- Mn2CdHgS3Se [Pm, #6], same cell size and shape as Zn2CdHgS3Se: HSE06 hybrid DFT (remark: without LO-TO splitting) highest phonon wavenumber at q = 0 (without LO–TO splitting) 320 cm-1
- CeNI [P4/nmm]: r2SCAN+D3(BJ) (remark: without LO-TO splitting) highest phonon wavenumber at q = 0 (without LO–TO splitting) 546 cm-1
- Na6In2As3P [Cm]: DFT (PBEsol) (remark: without LO-TO splitting) highest phonon wavenumber at q = 0 (without LO–TO splitting) 263 cm-1
- Pb3SnTe4 [C2/m]: DFT-LDA (remark: without LO-TO splitting) highest phonon wavenumber at q = 0 (without LO–TO splitting) 112 cm-1 [experiment: Sn0.25Pb0.75Te (alloy, Fm-3m): highest zone-centre phonon 35.7 cm⁻¹ (film, 300 K, infrared reflectivity)]
- NbW [Fd-3m]: DFT (PBEsol) (remark: doubtful: differences from other cells or methods may come from unequal k-meshes, smearings or other settings; without LO-TO splitting) highest phonon wavenumber at q = 0 (without LO–TO splitting) 254 cm-1
- HfAuCu4 [F-43m, #216], biaxially strained by +2% in the (001) plane, cell otherwise fixed: r2SCAN meta-GGA (remark: without LO-TO splitting) highest phonon wavenumber at q = 0 (without LO–TO splitting) 312 cm-1
- VMoSe2Te2 [P-6m2, #187]: r2SCAN+rVV10 (remark: without LO-TO splitting) highest phonon wavenumber at q = 0 (without LO–TO splitting) 337 cm-1
- Ba4As2HBr [R-3m, #166], -1.5% (0001) biaxial strain: r2SCAN meta-GGA (remark: without LO-TO splitting) highest phonon wavenumber at q = 0 (without LO–TO splitting) 600 cm-1
- KHI2 [I4/mcm, #140]: SevenNet-0 (machine-learned potential) (remark: without LO-TO splitting) highest phonon wavenumber at q = 0 (without LO–TO splitting) 702 cm-1
- LaPd2 [Fd-3m, #227]: HSE06 hybrid DFT (remark: without LO-TO splitting) highest phonon wavenumber at q = 0 (without LO–TO splitting) 226 cm-1
- MgHf3N [Pm-3m, #221]: DFT-LDA (remark: without LO-TO splitting) highest phonon wavenumber at q = 0 (without LO–TO splitting) 568 cm-1
- Hf4BN3 [Pm-3m, #221]: r2SCAN meta-GGA (remark: without LO-TO splitting) highest phonon wavenumber at q = 0 (without LO–TO splitting) 624 cm-1
- fluorite-type NiSi2: DFT (PBEsol) (remark: without LO-TO splitting) highest phonon wavenumber at q = 0 (without LO–TO splitting) 330 cm-1
- CoIn2 [P4/mmm]: DFT (PBEsol) (remark: without LO-TO splitting) highest phonon wavenumber at q = 0 (without LO–TO splitting) 235 cm-1
- PbMgC2O6 [R-3]: BLYP (remark: without LO-TO splitting) highest phonon wavenumber at q = 0 (without LO–TO splitting) 1346 cm-1
- TiMo3N4 [P-6m2, #187]: DFT (PBEsol) (remark: without LO-TO splitting) highest phonon wavenumber at q = 0 (without LO–TO splitting) 635 cm-1
- BiInS3 [Cmc21, #36]: DFT-LDA (remark: without LO-TO splitting) highest phonon wavenumber at q = 0 (without LO–TO splitting) 334 cm-1
- Hg4Se3Te [Cm, #8]: r2SCAN meta-GGA (remark: without LO-TO splitting) highest phonon wavenumber at q = 0 (without LO–TO splitting) 167 cm-1
- Zn3Se2Te [Imm2], +3% biaxial strain in the (001) plane: DFT (PBEsol) (remark: without LO-TO splitting) highest phonon wavenumber at q = 0 (without LO–TO splitting) 209 cm-1
- Ti3TaNb2W3Al3 [Imm2, #44]: DFT (PBEsol) (remark: without LO-TO splitting) highest phonon wavenumber at q = 0 (without LO–TO splitting) 342 cm-1
- WNbC2 [Pmm2, #25]: DFT (PBEsol) (remark: without LO-TO splitting) highest phonon wavenumber at q = 0 (without LO–TO splitting) 647 cm-1
- NaLa2FeO6 [R-3, #148]: MACE-MPA-0 (machine-learned potential) (remark: without LO-TO splitting) highest phonon wavenumber at q = 0 (without LO–TO splitting) 481 cm-1
- CuAl2-type FeGe2, at 6 GPa: HSE06 hybrid DFT (remark: doubtful; without LO-TO splitting) highest phonon wavenumber at q = 0 (without LO–TO splitting) 321 cm-1
- AgBi3S6 [P-1]: PET-OMAD-S (machine-learned potential) (remark: without LO-TO splitting) highest phonon wavenumber at q = 0 (without LO–TO splitting) 314 cm-1